Simulation summary

Within r²SCAN, rhombohedral HfSn3S8 (hafnium tin sulfide) (R-3m) is found to have an electron effective mass of 0.41 electron masses. orthorhombic V2SnGe (vanadium tin germanide) (Pmmm) (at 12 gigapascals) was studied in GGA-PBEsol, where its volume equals 14.6 Å³ per atom. Within r²SCAN, rhombohedral SrHgBr3 (strontium mercury bromide) (R3c) is found to have a formation energy of -1.57 eV per atom. diamond cubic elemental silicon (Fd-3m) was studied in HSE06, where its calculated smallest direct gap equals 3.329 eV. In experiments on it, the smallest direct gap is 3.43 eV (0 K, at zone centre). AuSn8Sb (C222) (+1.5% biaxial strain in the (001) plane, other dimensions held) was studied in GGA-PBEsol, where its density of states within about 0.2 eV of the Fermi level equals 0.475 states/eV per atom, its energy relative to the unstrained cell equals 4.769 meV/atom and its mean in-plane stress, positive in tension equals 1.681 GPa. rhombohedral MgZnO2 (magnesium zinc oxide) (R3m) (ε_biax = -0.8% in the (0001) plane) was studied in LDA, where its calculated band gap equals 1.58 eV. Experimentally, Mg0.5Zn0.5O (alloy) has a band gap of 4.5 eV (film, metastable solid solution). rhombohedral Sn4PbSTe4 (R3m) was studied in r²SCAN, where its electron effective mass equals 0.16 electron masses. Within r²SCAN, orthorhombic Ta6NbC7 (tantalum niobium carbide) (Immm) (+2% biaxial (010) strain at constant perpendicular cell length) is found to have a density of states within about 0.4 eV of the Fermi level of 0.324 states/eV per atom and a mean in-plane stress, positive in tension of 15.69 GPa. orthorhombic InGa2N2Sb (Imm2) was studied in PET-OMat-S (machine-learned potential), where its volume equals 17.8 Å³ per atom. Within LDA, cubic tritin tetranitride (Sn3N4) (I-43d) is found to have a calculated band gap of 0.30 eV. Measurements on Sn3N4 (γ, spinel, Fd-3m) find a band gap of 1.55 eV. Within GGA-PBEsol, hexagonal diamond elemental tin (P63/mmc) (remark: without LO-TO splitting) is found to have a highest zone-center phonon of 188 cm⁻¹. Experimentally, Sn (beta-Sn, body-centred tetragonal, I41/amd) has a highest zone-centre phonon of 125.1 cm⁻¹ (300 K, Raman scattering). Within GFN1-xTB (tight binding), cubic tungsten triselenide (WSe3) (Pm-3m) is found to have a volume of 29.5 Å³ per atom.